First-principles data

| crystal | space group | case | functional | remark | result | measured |
|---|---|---|---|---|---|---|
| rock-salt neptunium monophosphide | - | - | MACE-MPA-0 (machine-learned potential) | - | V/N 22 Å^3/atom | - |
| CaReF6 | R-3 | -0.8% uniaxial strain along [0001] | PBEsol+SOC | - | magnetization M 0.4 Bohr magnetons per atom | - |
| La5As4Bi | I4/mmm | - | SCAN+rVV10 | - | V/N 31 Å^3/atom | - |
| RuCu4Al5 | C2/m, #12 | - | DFT-LDA | - | average DOS within approximately ±0.2 eV of the Fermi level 0.352 states/eV per atom | - |
| CdZr2Mo | P4/mmm, #123 | - | r2SCAN meta-GGA | - | density ρ 7.978 g/cm³; average nearest-neighbour interatomic distance 2.928 angstrom; lattice parameter a 3.438 angstrom; average Cd-site bond length (14 nearest neighbors) 3.241 angstrom | - |
| Cr3GaTiSe8 | R3m | spins parallel | r2SCAN meta-GGA | - | V/N 22 Å^3/atom | - |
| MgCu2WN4 | I-42m, #121 | +1.5% uniaxial strain along [100] | DFT (PBEsol) | - | calculated bandgap energy 0.0 eV | - |
| K3Mg2F7 | I4/mmm | -3% biaxial strain in the (001) plane | PET-OMAD-S (machine-learned potential) | - | V/N 13 Å^3/atom | - |
| C3H5N9 | P-1, #2 | +1.5% biaxial strain in the (001) plane | r²SCAN+D3(BJ) | doubtful | hole effective mass (harmonic mean over directions) 5.486 m₀ | - |
| Sr4SiGeO8 | Cmmm | - | HSE06 hybrid DFT | - | calculated bandgap energy 5.1 eV | - |
| Ti6PdSn | P-3 | - | r2SCAN meta-GGA | - | average DOS within approximately ±0.4 eV of the Fermi level 1.083 states/eV per atom; relative energy E_rel (reference: Pm-3 ordering) -22.23 meV/atom | - |
| Rb2AgBr7 | I4/mmm, #139 | - | DFT (PBEsol) | - | calculated bandgap energy 0.4 eV | - |
| cubic niobium-tin | - | - | DFT (PBEsol) | - | formation enthalpy -0.2 eV atom⁻¹ | NbSn0.3333 (alloy, Pm-3n): formation enthalpy -21.59 kJ/mol (298 K, Knudsen effusion mass spectrometry at high temperature) |
| Rb2MgIBr3 | Immm, #71 | at 1.5 GPa | DFT-LDA | - | calculated bandgap energy 3.2 eV | - |
| CaAlSbS | R3m, #160 | - | RPA@r²SCAN | - | formation enthalpy -1.2 eV atom⁻¹ | - |
| wurtzite-stannite copper cadmium germanium sulfide | Pmn21, #31 | +1.6% uniaxial strain along [001], other dimensions held | r2SCAN meta-GGA | - | hole effective mass (harmonic mean over directions) 0.470 m₀; strain energy per atom 1.973 meV/atom; σ (uniaxial, tension positive) 2.231 GPa | - |
| B1 yttrium nitride | - | +0.8% biaxial strain in the (110) plane | HSE06 hybrid DFT | - | V/N 15 Å^3/atom | unstrained YN (Fm-3m): volume 14.65 Å³/atom (diffraction) |
| SrPdCl6 | R-3, #148 | - | DFT-LDA | - | conduction-band effective mass 1.89 m₀ | - |
| MgCl2 | - | sheet, +0.5% biaxial strain in its plane | TASK | doubtful: the result may have an error that comes from the set-up or the analysis | calculated bandgap energy 8.9 eV | - |
| TiCoPtAl | F-43m, #216 | +2.4% uniaxial strain along [001] | DFT (PBEsol) | - | V/N 14 Å^3/atom | - |
| CoPd4In5 | P4/mmm, #123 | - | MS-B86bl | - | average DOS within approximately ±0.2 eV of the Fermi level 0.350 states/eV per atom; degree of spin polarisation around EF -13.08 %; maximum local spin moment 1.229 Bohr magnetons | - |
| CdI2-type vanadium ditelluride | - | -1.5% biaxial strain in the (0001) plane | r²SCAN+rVV10 | doubtful | V/N 26 Å^3/atom | unstrained VTe2 (C2/m): volume 24.47 Å³/atom (diffraction) |
| PbCdSeTe | P-4m2, #115 | - | PET-OMat-S (machine-learned potential) | without LO-TO splitting | highest phonon wavenumber at q = 0 (without LO–TO splitting) 150 cm^-1 | - |
| AcInOSe2 | P4/nmm, #129 | - | MACE-MPA-0 (machine-learned potential) | - | V/N 25 Å^3/atom | - |